First-principles data

According to HSE06 hybrid DFT, tetragonal MgCu2Ga (P4/mmm) has a min. optical phonon freq. at Γ (imag. as negative) of 78.46 cm⁻¹.

According to r2SCAN meta-GGA, TiNbMo2O6 (R3) has a min. optical phonon freq. at Γ (imag. as negative) of 109.8 cm⁻¹.

According to PET-OMat-S (machine-learned potential), hexagonal Mn3Pb (P6_3/mmc) has a min. optical phonon freq. at Γ (imag. as negative) of 86.75 cm⁻¹.

At the r2SCAN meta-GGA level, trigonal W4Mo2C3Si3 (P3m1) shows a formation enthalpy of -0.1 eV atom⁻¹.

According to HSE06 hybrid DFT, orthorhombic InAl2As3 (Imm2) ((001) biaxial strain, ε∥ = -3.6%, ε⊥ = 0) has a computed bandgap energy of 1.8 eV.

According to r2SCAN meta-GGA, PbTiSe3 (P-1) has an atomic volume of 26 Å3/atom.

According to r2SCAN meta-GGA, cubic Co2Si (Fm-3m) has a computed bandgap energy of 0.0 eV. Measurements on Co2Si (Pnma) find a band gap of 0 eV (metallic, no gap).

At the PET-MAD-S 1.6 (machine-learned potential) level, cubic Pt6Al2B (Fm-3m) shows a bulk modulus B of 212 GPa.

According to PET-OMat-S (machine-learned potential), monoclinic Na2YSbTe4 (P2/m) has a formation enthalpy of -0.9 eV atom⁻¹.

According to r2SCAN meta-GGA, CsVOBrCl3 (P1) (+2% biaxial strain in the (100) plane, other dimensions held) (remark: doubtful) has a mean high-frequency relative permittivity of 3.116 and an orientationally averaged refractive index in the long-wavelength limit of 1.765.

At the r2SCAN meta-GGA level, Ta2VC (P63/mmc) (on the lattice of Ta2AlC) shows a magnetic moment of 0.5 Bohr magnetons per atom.

According to r2SCAN meta-GGA, frankdicksonite (BaF2) has a D_calc of 4.918 g/cm³, a mean nearest-neighbour (NN) spacing of 2.679 Å, a unit-cell edge length a of 6.187 Å and a Ba–neighbour distance averaged over the 8 closest atoms of 2.679 Å. In the lab, BaF2 (Fm-3m) shows a density of 4.89 g/cm³ (printed as specific gravity) and a = 6.2 Å (cubic, 300 K).

At the DD-r2SCANH+SOC level, InGa3Te2Se2 (R3m) (+0.5% biaxial strain in the (0001) plane) shows a computed minimum direct band gap of 0.940 eV.

According to DFT-LDA, rhombohedral GeSiCSn (R3m) has an atomic volume of 18 Å3/atom.

At the GW (G₀W₀@r2SCAN) level, monoclinic CaAsH (P2_1/m) shows a computed bandgap energy of 1.6 eV.

At the DFT (PBEsol) level, orthorhombic SiC (Imm2) (under 4 GPa pressure) (remark: without LO-TO splitting) shows an ω_max(Γ) of 944 cm⁻¹. Measurements on SiC (3-layer polytype, F-43m) at ambient pressure find a highest zone-centre phonon of 795 cm⁻¹ (Raman).

According to PET-OMat-S+D3(BJ) (machine-learned potential), Zn2SeTe (I-42d) has a c44 of 34.31 GPa, a Poisson's ratio νH in the Hill approximation of 0.310, a vL (polycrystal) of 3.955 km s⁻¹, an aggregate shear-wave velocity VS of 2.077 km s⁻¹ and a ΘD (elastic) of 235.5 K.

At the HSE06 hybrid DFT level, HfOsIrAl (F-43m) (on the lattice of TiOsIrAl) shows a computed bandgap energy of 1.2 eV.

At the HISS level, tetragonal Mg2AgAlSe4 (I-42m) shows a bulk modulus B of 54 GPa.

According to DFT (PBEsol), trigonal In2Al2NP3 (P3m1) has a min. optical phonon freq. at Γ (imag. as negative) of 56.34 cm⁻¹.

At the DFT (PBEsol) level, trigonal PbCdSnS3 (P3m1) (under biaxial strain of -0.75% in the (0001) plane) shows a computed minimum direct band gap of 0.377 eV.

According to DFT-LDA, Cu2ZrP2 (P-3m1) (+3% uniaxial strain along [0001]) (remark: without LO-TO splitting) has an ω_max(Γ) of 355 cm⁻¹.

At the HISS level, trigonal BaTiP2O8 (P-3m1) shows a computed minimum direct band gap of 4.994 eV.

According to DFT-LDA, monoclinic HfSnO4 (P2_1/m) has a formation enthalpy of -2.9 eV atom⁻¹.